According to r2SCAN meta-GGA, hexagonal scandium titanium lead nitride (ScTiPbN) [P6₃mc, #186] has a V/N of 16.2 Å³/atom.
At the r2SCAN meta-GGA level, orthorhombic Ga₄Al₄P₅As₃ [Pmm2, #25] (at 4 GPa) shows a V/N of 20.3 Å³/atom.
At the r2SCAN meta-GGA level, cubic Cu₃AsS₄ [P4̄3m, #215] (+1% uniaxial strain along [001]) shows a V/N of 18.2 Å³/atom. Measurements on unstrained Cu3AsS4 (Pmn21) find a volume of 18.27 Å³/atom (diffraction).
According to MS0, cubic lithium scandium ruthenium oxide (Li₂ScRuO₆) [Fm3̄m, #225] has a V/N of 11.9 Å³/atom.
According to DFT-LDA, tetragonal Ga₂TeS [P4/mmm, #123] has a V/N of 20.6 Å³/atom.
According to rev-vdW-DF2, triclinic CaBaP₂Te₃Se₃ [P1, #1] has a V/N of 30.1 Å³/atom.
According to r2SCAN meta-GGA, orthorhombic Ag₃PSe₄ [Pmn2₁, #31] (+3% biaxial strain in the (001) plane) has a V/N of 25.2 Å³/atom.
At the CHGNet 0.3.0 (machine-learned potential) level, orthorhombic calcium hydride fluoride [Pmmn, #59] shows a V/N of 13.8 Å³/atom.